Calculated properties

Cd4S3Se(010) slab (space group Cm), 6.4 Å thick layer by PBE -> mean distance to the nearest neighbour 2.517 Å, distance between the film's outermost nuclei 4.715 Å, shortest distance between two atoms 2.465 Å
manganese ruthenium phosphide MnRuP2 (space group Pmc21) by r2SCAN+rVV10 -> magnetic moment 0.3 μB/atom
rhodium tantalum oxide RhTaO4 (space group I41md) by PBEsol -> calculated band gap 1.0 eV
yttrium thallium zinc phosphide Y3TlZnP4 (space group P-43m) by PBE -> lattice constant a 6.479 Å, density 4.032 g/cm³, mean distance to the nearest neighbour 2.639 Å, mean distance from P to its 4 nearest neighbours 2.663 Å
manganese molybdenum oxide MnMoO4 (space group P2/c) by LDA (remark: not the ground state) -> calculated band gap 0.0 eV
Sn2HfS4Se2, neutral Sn-site vacancy (next to 3 S and 3 Se) in a sheet, supercell size: 27 atoms, reference: pure elements by PBE -> formation energy 2.3 eV
Cd2CaC3N6(010) slab (space group C2/m), 10.7 Å thick layer by r2SCAN -> surface energy 0.5 J/m2
rock-salt LaS (space group Fm-3m) by PBEsol -> lattice constant a 5.803 Å, density 5.812 g/cm³, mean distance to the nearest neighbour 2.901 Å, shortest distance between two atoms 2.901 Å [observed: a = 5.788 Å (diffraction), density = 5.61 g/cm³ (x-ray)]